First-principles data

Calculations on Rb2Cu2ZrTe4 [#21] with DFT-HSE06 yield a theoretical band gap of 1.8 eV. With DFT-HSE06, we obtain for Y15Ag16InSe32 [#1] a theoretical band gap of 1.6 eV. Measurements on C (diamond, Fd-3m) find a band gap of 5.33 eV (indirect). With DD-r2SCANH, we obtain for rhombohedral C60 polymer (C) [#166] a theoretical band gap of 1.6 eV. Calculations on Cd4BeTe5 [#82] with DFT-HSE06 yield a theoretical band gap of 1.9 eV. With DFT-HSE06, we obtain for SrBrCl [#216] a theoretical band gap of 5.9 eV. Calculations on CsPd2Sn [#59] with DFT-r2SCAN yield a theoretical band gap of 0.0 eV. As measured, ZnSe (P63mc) has a band gap of 2.8 eV (wurtzite). With DD-RSH-CAM with spin-orbit coupling, we obtain for wurtzite ZnSe [P63mc] a theoretical band gap of 3.0 eV. When AgAlP2Se6 (monoclinic) is measured, the band gap is 2.42 eV. Calculations on AgAlP2Se6 [C2] with HSE06+D3 yield a theoretical band gap of 2.0 eV. Calculations on PbSnTe2 [#123] with DFT-HSE06 yield a theoretical band gap of 0.3 eV. Calculations on MgCd2Se2S [#36] with an optimally tuned hybrid with spin-orbit coupling yield a theoretical band gap of 3.1 eV. Calculations on ordered Sn0.9375Ge0.0625O2 [#69] with r2SCANh yield a theoretical band gap of 2.8 eV. With DD-r2SCANH with spin-orbit coupling, we obtain for NaZnP [P63/mmc] a theoretical band gap of 2.2 eV. With DFT-HSE06, we obtain for BaSbTe3 [#19] a theoretical band gap of 0.7 eV. Calculations on MgCr2Se4 [#227] with DFT-HSE06 yield a theoretical band gap of 1.6 eV. With r2SCAN+rVV10, we obtain for CdC4N2H10Cl4F6 [#15] a theoretical band gap of 4.4 eV. With HSE06+D3, we obtain for Pb16O15Te [#1] (spin polarization neglected) a theoretical band gap of 2.3 eV. Calculations on ScNb2O6 [#14] with DFT-r2SCAN yield a theoretical band gap of 0.8 eV. In the lab, C22F14 (P21/c) shows a band gap of 2.5 eV (film, 10 nm). With DFT-HSE06, we obtain for perfluoropentacene (C22F14) [#14] a theoretical band gap of 0.8 eV. With DFT-HSE06, we obtain for FeCd11As24 [C222] a theoretical band gap of 1.1 eV. With DD-RSH-CAM with spin-orbit coupling, we obtain for Ag2HgGeSe2S2 [#1] a theoretical band gap of 1.7 eV. When Ba5Nb4O15 (P-3m1) is measured, the band gap is 3.85 eV (layered perovskite). With DD-r2SCANH with spin-orbit coupling, we obtain for hexagonal perovskite Ba5Nb4O15 a theoretical band gap of 4.9 eV. With r2SCAN+rVV10, we obtain for BiAlTeO6 [#149] a theoretical band gap of 3.1 eV. Measurements on CuAlTe2 (I-42d) find a band gap of 2.06 eV. Calculations on chalcopyrite CuAlTe2 (start: HSE06) with GW (G0W0 from HSE06) yield a theoretical band gap of 2.4 eV. Calculations on Rb2LiYF6 [#225] with DFT-HSE06 yield a theoretical band gap of 9.3 eV. Calculations on CrSi15(CN2)8N16 [#1] with DFT-r2SCAN yield a theoretical band gap of 1.8 eV. Calculations on SiSe [#62] with DFT-HSE06 yield a theoretical band gap of 0.4 eV. With DFT-HSE06, we obtain for Bi2ZrO5 [#62] a theoretical band gap of 2.5 eV. Calculations on CdGe2O5 [P-1] with DFT-HSE06 yield a theoretical band gap of 3.6 eV. In experiments on DyNbO4 (C2/c), the band gap is 4.9 eV (monoclinic fergusonite, powder, 300 K, diffuse reflectance). Calculations on DyNbO4 [#15] with DFT-HSE06 (remark: 4f levels left out) yield a theoretical band gap of 5.2 eV. Calculations on BaYCuS3 [#63] with DFT-HSE06 yield a theoretical band gap of 2.1 eV. In the lab, TlInS2 (C2/c) shows a band gap of 2.2 eV (indirect). Calculations on TlInS2-III with r2SCAN+rVV10 yield a theoretical band gap of 0.6 eV. Calculations on K2AgNbS4 [#70] with DD-RSH-CAM with spin-orbit coupling yield a theoretical band gap of 4.0 eV.